Computed values

When ScGa2N3 (space group Immm) is calculated with DFT (LDA) (remark: doubtful: it includes the strain energy of another functional's geometry), the formation energy is -0.96 eV per atom. We ran DFT-PBEsol on Au2In3 (space group P-3m1) (on the lattice of Ir2In3) and found that its product of resistivity and electron mean free path along the c direction is 10.32 10⁻¹⁶ Ω m². When MgGa2GeO6 (space group R3) is calculated with DFT-HSE06, the theoretical electronic band gap is 4.99 eV. We ran DFT (LDA) on Mg2HgZn2O5 (space group R3m) and found that its formation energy is -1.93 eV per atom. When Ga3AlPSb3 (space group Amm2) is calculated with DFT-HSE06, the formation energy is -0.26 eV per atom. When hexagonal yttrium disilicide (+1.2% uniaxial strain along [1-100]) is calculated with DFT-HSE06, the DOS near EF (about ±0.2 eV) is 0.546 states/eV per atom, the average vF is 6.973 10⁵ m/s and the uniaxial stress σ (positive in tension) is -2.603 GPa. We ran SevenNet-l3i5 (machine-learned potential) on Ta3Nb2CN4 (space group P3m1) (remark: without LO-TO splitting) and found that its highest optical phonon frequency at Γ is 673 cm^-1. When GaAl3Sb3As (space group Pmm2) is calculated with DFT-r2SCAN, the ρ is 4.436 g cm⁻³, the average nearest-neighbor distance ⟨dNN⟩ is 2.571 Å, the lattice parameter a is 4.283 Å, the unit-cell parameter b is 8.567 Å, the lattice parameter c is 6.028 Å and the average nearest-neighbor distance around As (CN = 4) is 2.509 Å. When BaScSe2 (space group R-3m) is calculated with PET-OMat-S (machine-learned potential), the bulk modulus K is 53 GPa. When Zr2Sn3S10 (space group P-3m1) is calculated with vdW-DF3-opt1, the mean atomic volume is 22.4 A^3/atom. When TaNbV (space group Imma) is calculated with r2SCAN-L, the formation energy is 0.03 eV per atom. We ran rVV10 on TiZr2Se3S3 (space group P1) and found that its lowest zone-center optical phonon frequency (negative if imaginary) is 59.69 cm^-1. When wurtzite AlAs (space group P63mc) is calculated with DFT-PBEsol (remark: without LO-TO splitting), the highest optical phonon frequency at Γ is 357 cm^-1. As measured, AlAs (zinc blende, F-43m) has a highest zone-centre phonon of 363 cm⁻¹ (Raman). We ran BEEF-vdW on Li4SrBi2 (space group R-3m) and found that its me* is 0.33 m_0. When TaNbMo8 (space group Cmmm) is calculated with DFT-HSE06, the mean atomic volume is 15.9 A^3/atom. When 2H-tungsten diselenide (space group P63/mmc) (at 1.5 GPa) is calculated with r2SCAN+D3(BJ), the mean atomic volume is 19.9 A^3/atom. Measurements on WSe2 (P63/mmc) at ambient pressure find a volume of 20.15 Å³/atom (diffraction). When Ca2Co3Au (space group R-3m) (-2% biaxial strain in the (10-10) plane) is calculated with CHGNet 0.3.0 (machine-learned potential) (remark: without LO-TO splitting), the highest optical phonon frequency at Γ is 206 cm^-1. When Ga7N2P2As3 (space group R3m) (-0.75% biaxial strain in the (0001) plane) is calculated with DFT-r2SCAN, the lowest zone-center optical phonon frequency (negative if imaginary) is 40.19 cm^-1. When ScTiAuGa (space group P4mm) is calculated with vdW-DF, the DOS near EF (about ±0.2 eV) is 1.013 states/eV per atom and the average vF is 2.597 10⁵ m/s. We ran DFT-r2SCAN on Ta2Ti2GeSi (space group P4mm) (+1.5% shear strain between [110] and [001]) and found that its average nearest-neighbor distance ⟨dNN⟩ is 2.608 Å, its smallest first-neighbour distance of silicon is 2.601 Å and its longest Si bond length in the first coordination shell is 2.659 Å. We ran DFT-PBEsol on double perovskite Cs2NaInBr6 and found that its direction-averaged optical dielectric constant is 3.423, its n_avg (long-wavelength limit, mean over directions) is 1.850 and its signed birefringence (nε − nω) is 0.000. We ran DFT-r2SCAN on CdPb3SSeTe2 (space group Cm) and found that its formation energy is -0.56 eV per atom. We ran MACE-MPA-0 (machine-learned potential) on SrOsRuO6 (space group P312) and found that its formation energy is -1.65 eV per atom. We ran PET-OMat-S (machine-learned potential) on chalcopyrite CuInSe2 (space group I-42d) (remark: without LO-TO splitting) and found that its highest optical phonon frequency at Γ is 197 cm^-1. When it is measured, the highest zone-centre phonon is 212 cm⁻¹ (unpolarised far-infrared reflectivity). When GeSi7 (space group Cm) (-0.8% biaxial strain in the (001) plane) is calculated with evGW0@r2SCAN, the theoretical electronic band gap is 1.08 eV. We ran DFT-r2SCAN on chalcopyrite CuBSe2 (space group I-42d) and found that its lattice parameter a is 5.286 Å, its lattice parameter c is 9.674 Å, its ρ is 5.707 g cm⁻³ and its average nearest-neighbor distance ⟨dNN⟩ is 2.162 Å. We ran r2SCAN+D3(BJ) on Hf3SnSe6Te2 (space group P2/m) and found that its mean atomic volume is 27.6 A^3/atom. We ran PET-MAD-S 1.6 (machine-learned potential) on Si3Sn (space group C2/m) (remark: without LO-TO splitting) and found that its highest optical phonon frequency at Γ is 473 cm^-1. When MgHg2Zn2Se5 (space group I-4m2) is calculated with HISS, the mean atomic volume is 25.7 A^3/atom. We ran DFT-HSE06 on Na3Sr3AsSb2 (space group P-62m) (at 4.5 GPa) and found that its theoretical lowest direct bandgap is 1.703 eV. We ran BEEF-vdW on Na2O (space group P42/mnm) and found that its mean atomic volume is 17.3 A^3/atom. In the lab, Na2O (Fm-3m) shows a volume of 14.25 Å³/atom (diffraction). We ran r2SCAN-L on MoCu2Al (space group P63/mmc) (remark: doubtful: it includes the strain energy of another functional's geometry) and found that its formation energy is 0.14 eV per atom.